Computed values

crystal & space group & functional & computed E$_g$ [eV] & measured \\
\hline
ZrFe2Co4P4 & Amm2 & r2SCAN & 0.00 & - \\
tetragonal CuNaSe & P4/nmm & HSE06 & 1.27 & - \\
cubic strontium monobromide & Fm$\bar{3}$m & PBE & 0.00 & - \\
anti-Ruddlesden–Popper Ba$_4$As$_2$O & I4/mmm & r²SCANh & 1.41 & - \\
orthorhombic PbPdCa & Pnma & r2SCAN & 0.00 & - \\
orthorhombic ZnLuCsSe$_3$ & Cmcm & r²SCAN+rVV10 & 2.57 & - \\
Cd(OH)2 & Imm2 & HSE06 & 2.91 & Cd(OH)2 (P-3m1): band gap 4.45 eV (nanostructure, 40 nm, optical absorption) \\
monoclinic CrAgLiF$_6$ & C2/c & r²SCAN+U & 0.19 & - \\
tetragonal Pb$_2$RbBr$_5$ & I4/mcm & HSEsol & 3.76 & optical gap 3.42 eV (polarized optical absorption edge) \\
rhombohedral ZnMg$_4$O$_5$ & R$\bar{3}$m & r²SCANh & 5.23 & - \\
monoclinic ScMn$_2$NaO$_6$ & P2$_1$/m & HSE06 & 3.00 & - \\
cubic perovskite MgCsH$_3$ & - & an optimally tuned hybrid with spin-orbit coupling & 3.93 & - \\
triclinic AuLu$_2$O$_2$I$_3$ & P$\bar{1}$ & r2SCAN & 2.63 & - \\
NbOCl2 & P21/c & HSE06 & 1.74 & - \\
orthorhombic FeMnRbSe$_3$ & C222$_1$ & HSE06 & 1.50 & - \\
Y4Ge2BrCl3 & Pmm2 & HSEsol & 0.00 & - \\